Computed values

With GGA-PBEsol, we obtain for CNVZr3 in Imm2 (at the lattice parameters of Ti3VCN) a theoretical band gap of 0.00 eV.
With HISS, we obtain for H2I4KRb in I422 a theoretical band gap of 5.09 eV.
With WC, we obtain for ScTiIr2 in Cmmm a theoretical band gap of 0.00 eV.
Calculations on Cu2ZnSiSSe3 in Cm (+1.6% biaxial strain in the (001) plane, other dimensions held) with r²SCAN yield a theoretical band gap of 0.84 eV.
With GGA-PBEsol, we obtain for Br2ClI3K2Zr in Cm (remark: doubtful: the cell's symmetry or starting geometry may have kept it from a lower structure) a theoretical band gap of 1.81 eV.
Calculations on Cu3Ir2Pt in P-6m2 (+1.5% isotropic strain within the (0001) plane) with GGA-PBEsol yield a theoretical band gap of 0.00 eV.
Calculations on scheelite lutetium orthovanadate (+1.2% isotropic strain within the (110) plane) with HSE yield a theoretical band gap of 4.11 eV. Experiment gives unstrained LuVO4 (I41/amd) a band gap of 3.8 eV (single crystal).
Calculations on B1 zinc(II) oxide (+1% [001] uniaxial strain, lateral dimensions fixed) with HSE yield a theoretical band gap of 2.62 eV. In the lab, unstrained ZnO (phase not stated) shows a band gap of 3.2 eV (near room temperature).
Calculations on MnIn in P6/mmm with LDA (VWN) yield a theoretical band gap of 0.00 eV.
With HSE, we obtain for CdHgSeTe in R3m (+2% isotropic strain within the (0001) plane) a theoretical band gap of 0.25 eV.
With r²SCAN, we obtain for CuGa2Pt4Y in P4/mmm a theoretical band gap of 0.00 eV.
Calculations on TaVGa2 in Amm2 (+0.8% biaxial strain in the (001) plane) with HSE yield a theoretical band gap of 0.00 eV.
With r²SCAN, we obtain for Al2CuPt3 in P3m1 (+1.2% isotropic strain within the (0001) plane) a theoretical band gap of 0.00 eV.
Calculations on LaTaO4 in I41/a with LDA yield a theoretical band gap of 4.58 eV.
With r2SCAN+rVV10, we obtain for GeHfTi in I4/mmm a theoretical band gap of 0.00 eV.
With GGA-PBEsol, we obtain for L12 Fe3Pt in Pm-3m (-1.5% biaxial strain in the (111) plane) a theoretical band gap of 0.00 eV.
Calculations on Cd5Rb in P6/mmm with LDA yield a theoretical band gap of 0.00 eV.
With HSEsol, we obtain for SeSr2Te in P4/nmm a theoretical band gap of 2.42 eV.
With PBE0@PBE, we obtain for vacancy-ordered double perovskite rubidium hexabromostannate in Fm-3m (+2.25% biaxial (001) strain at constant perpendicular cell length) a theoretical band gap of 3.13 eV.
Calculations on titanium orthosilicate in I41/a with HISS yield a theoretical band gap of 4.96 eV.
Calculations on 8H-zinc sulphide (at 3 GPa) with r2SCAN+D4 yield a theoretical band gap of 2.94 eV. Measurements on ZnS (8H, P63mc) at ambient pressure find a band gap of 3.83 eV.
Calculations on Mn4RhTa in F-43m with GGA-PBEsol yield a theoretical band gap of 0.00 eV.
With HISS, we obtain for BGaNSb in Cm a theoretical band gap of 0.00 eV.
With HSE, we obtain for BiS3Y in P21/m a theoretical band gap of 1.59 eV.
Calculations on Ba3Cu2O5S2Sc2 in I4/mmm (-0.75% axial strain in the [001] direction) with evGW@r2SCAN yield a theoretical band gap of 3.18 eV. Experimentally, unstrained Ba3Cu2O5S2Sc2 (I4/mmm) has a band gap of 3.24 eV (powder, diffuse reflectance).
With HSE, we obtain for CdPd5Se in P4/mmm (at the lattice parameters of Pd5InSe) a theoretical band gap of 0.00 eV.
Calculations on GeO4Ti in I-4m2 with HSE yield a theoretical band gap of 4.04 eV.
Calculations on InAlBSb3 in Cm with HSE yield a theoretical band gap of 0.40 eV.
Calculations on Zn2SeS in P-4m2 with PBEsol+D3 yield a theoretical band gap of 1.49 eV.
With LDA, we obtain for AsAuC2Ti4 in P-6m2 (at the lattice parameters of Ti4AuAsN2) a theoretical band gap of 0.00 eV.
With TASK, we obtain for Al3In2P4Sb in R3m a theoretical band gap of 1.49 eV.
Calculations on SSeTi in P21/m with rVV10 yield a theoretical band gap of 0.00 eV.